Crystal  Symmetry  System  expt.  Theory  Remark  Result
MnFeCo  P3m1  -  -  PBEsol  doubtful  density of states within about 0.2 eV of the Fermi level 1.362 states/eV per atom; mean Fermi velocity 2.896 10⁵ m/s; spin polarisation near the Fermi level -3.58 %; largest spin moment on one atom 0.828 μB
HfZr7N8  C2/m  Bi dopant on a Zr site (site 2 of 4), 1 in 14  -  r2SCAN  -  lattice constant a 11.29 Å; lattice constant b 6.530 Å; lattice constant c 5.649 Å; mean distance from the doped site to its 6 nearest neighbours 2.404 Å; change in volume per atom 2.277 %
layered hexagonal AlN  -  (11-20) slab, 6.6 Å film  -  LDA  doubtful: it includes the strain energy of another functional's geometry  surface energy 2.4 J/m²
arsenopyrite (FeAsS)  -  (010) slab, 14.0 Å film  -  HSE06  doubtful: the step to a band edge, which was taken from another method's bands, may not hold here  ionization potential 5.1 eV
WMo3Te4SSe3  Pm  -  -  HSE06@PBE  -  calculated band gap 1.2 eV
Ga2AlP3  P3m1  (11-20) slab, 7.7 Å film  -  PBE+D3  -  ionization potential 5.5 eV
Nb2Cr2CN  P4mm  (110) slab, 4.3 Å film  -  PBE  doubtful  density of states within about 0.2 eV of the Fermi level 0.585 states/eV per atom
In8Al3GaP12  P1  -  -  PET-OMAD-S (machine-learned potential)  -  formation energy -0.3 eV per atom
rhombohedral LaOF  R-3m  -  formation enthalpy -1211 kJ/mol (powder, 298 K, oxide melt drop solution calorimetry)  PBE  doubtful: it includes the strain energy of another functional's geometry  formation energy -3.9 eV per atom
2H-SiC  P63mc  (11-20) surface, 7.7 Å film, hydrogen-capped  bulk SiC (2H, P63mc): band gap 3.2 eV  PBE0@PBE  -  calculated band gap 4.7 eV
Sc2Ge2S5  P-3m1  2D form, 2 layers  -  HSE03  -  calculated smallest direct gap 1.286 eV
L12 La3In  Pm-3m  neutral In vacancy, 32-atom cell, In-rich  -  PET-MAD-S 1.6 (machine-learned potential)  -  formation energy 2.3 eV
Ta5NbS4O4  Pm  -  -  PBE  -  formation energy -1.4 eV per atom
Li9Al4  P-1  Si dopant on an Al site (site 2 of 2), 1 in 8  -  PBE  -  substitution energy -0.3 eV
Pd3P  Pnma  (010) surface, 3.7 Å film  -  PBEsol  -  mean distance to the nearest neighbour 2.287 Å; distance between the film's outermost nuclei 2.670 Å; shortest distance between two atoms 2.264 Å
Cs2TiCl3Br3  R3m  (11-20) slab, 14.8 Å film  -  PBE  -  ionization potential 6.5 eV
Sr4As2O  I4/mmm  (100) slab, 9.6 Å film  -  PBEsol  -  electron affinity 2.1 eV
Ga2AlInAs2BiSb  Pm  -  -  PBE+D3  -  volume 29 Å³ per atom
Nd2AlGaO6  R-3  -  -  MACE-MPA-0 (machine-learned potential)  -  shear modulus (Hill average) 91.28 GPa; Young's modulus (Hill average) 234.4 GPa; highest zone-centre vibration of the computed cell 705.0 cm⁻¹; energy of mixing from NdAlO3 and NdGaO3 in the R-3c structure 3.070 meV/atom; Poisson's ratio (Hill average) 0.284; longitudinal speed of sound in a polycrystal 6.553 km/s
ZnCdP2O6  R3  -  -  SevenNet-0+D3(BJ) (machine-learned potential)  doubtful: the cell and its end members may not have kept one structure  energy of mixing from CdPO3 and ZnPO3 in the R3 structure 11.55 meV/atom
SnGeSi2O8  C2/m  neutral Ge-on-Si antisite defect, 36-atom cell  -  PBEsol  -  mean outward shift of the defect site's first shell of neighbours 0.074 Å; largest shift of a host atom 0.088 Å
tetragonal γ-LiAlO2  -  -  volume 10.52 Å³/atom (diffraction)  SevenNet-0 (machine-learned potential)  -  volume 11 Å³ per atom
W2Mo5  R-3m  (0001) slab, 12.7 Å film  -  PBE  -  density of states within about 0.2 eV of the Fermi level 0.785 states/eV per atom
CaAg3  Pm-3m  -  -  PET-OMat-S (machine-learned potential)  -  shear modulus (Hill average) 8.50 GPa; Young's modulus (Hill average) 24.21 GPa; highest zone-centre vibration of the computed cell 183.5 cm⁻¹; energy of mixing from Ca and Ag in the Fm-3m structure -142.6 meV/atom; Poisson's ratio (Hill average) 0.425; longitudinal speed of sound in a polycrystal 3.039 km/s